Computed values

ordered Ge0.75Si0.25 (R3m)
functional: DFT-PBE
volume: 23.0 Å³/atom

CoNiW2O8 (C2/m)
functional: PBE+U
volume: 13.1 Å³/atom

zinc-blende ZnS (F-43m), -1% uniaxial strain along [110]
functional: PBE+D3(BJ)
volume: 19.4 Å³/atom
experimental value: unstrained ZnS (F-43m): volume = 20.51 Å³/atom (diffraction)

ZnAl2 (P-3m1), -3% biaxial strain in the (0001) plane
functional: PET-OMAD-S (machine-learned potential)
volume: 15.1 Å³/atom

ordered Ga0.5Al0.5Sb (P3m1)
functional: PBEsol+D3(BJ)
volume: 27.9 Å³/atom

V2RuFe (P4/mmm), -0.8% biaxial strain in the (100) plane
functional: DFT-PBEsol
volume: 12.3 Å³/atom

ordered In0.4Ga0.6N (C2)
functional: SevenNet-l3i5 (machine-learned potential)
volume: 13.4 Å³/atom

Hf2N2O (I4/mmm), at 4.5 GPa
functional: PET-OMAD-S (machine-learned potential)
volume: 16.6 Å³/atom

β-Ge3N4, +1.6% uniaxial strain along [0001]
functional: MACE-MPA-0 (machine-learned potential)
volume: 12.7 Å³/atom

ordered TiSi0.5Ge0.5 (P2/m), -2.4% uniaxial strain along [100]
functional: DFT-PBEsol
volume: 14.6 Å³/atom

MnPd (Pm-3m)
functional: revTPSS
remark: not the ground state
volume: 14.6 Å³/atom
experimental value: volume = 15.63 Å³/atom (diffraction)

KGePBr2 (P-6m2), at 1.5 GPa
functional: DFT-PBE
volume: 29.0 Å³/atom

ordered Mg0.4Zn0.6O (Imm2), +2.4% biaxial strain in the (010) plane
functional: DFT-PBEsol
volume: 12.2 Å³/atom

δ-WN (P-6m2), +1.5% biaxial strain in the (0001) plane
functional: DFT-PBEsol
volume: 10.3 Å³/atom
experimental value: unstrained WN (P-6m2): volume = 10.23 Å³/atom (diffraction)

Janus SnSSe (P3m1)
functional: rev-vdW-DF2
volume: 25.1 Å³/atom

ScGaAlN3 (P3m1)
functional: DFT-PBE
volume: 9.9 Å³/atom